Computed values

r²SCAN gives CrB-type NbB (space group Cmcm) a lattice constant a of 3.300 Å and a lattice constant c of 3.167 Å. In the lab, NbB (Cmcm) shows a = 3.296, b = 8.722, c = 3.165 Å (polycrystal, 295 K, powder X-ray diffraction, on the paper's own axes).

RPBE gives ZnNa2Ge2Se6 (space group I4/mcm) a formation energy of -0.60 eV/atom.

PBE0 gives CaSi2B2O8 (space group Pnma) (remark: of the electrons alone, at long wavelengths) a refractive index of 1.62 and a birefringence of 0.00563. When it is measured, the refractive index is 1.633 (danburite, at 589 nm) and the size of the birefringence is 0.006 (danburite, single crystal, at 589 nm, approximate, yellow natural gem).

optB86b-vdW gives GaMo4S8 (space group F-43m) a volume of 17.8 Å³/atom. When it is measured, the volume is 17.77 Å³/atom (diffraction).

PBE0 gives LuLiF4 (space group I41/a) an elastic constant C33 of 173 GPa, an elastic constant C44 of 42.4 GPa and an elastic constant C66 of 25.9 GPa.

vdW-DF2 gives skutterudite Os4CeP12 a bulk modulus of 131 GPa. Experimentally, it has a bulk modulus of 150 GPa (filled skutterudite, LaFe4P12 type, x-ray diffraction).

LAK gives γ′-Ni3Al (space group Pm-3m) a bulk modulus of 173 GPa. Experimentally, it has a bulk modulus of 171 GPa.

HLE17 gives n = 2 Ruddlesden–Popper Ti2Sr3O7 (on the r2SCAN structure) a computed band gap of 2.08 eV. Experimentally, Ti2Sr3O7 (I4/mmm) has a band gap of 3.2 eV (layered perovskite).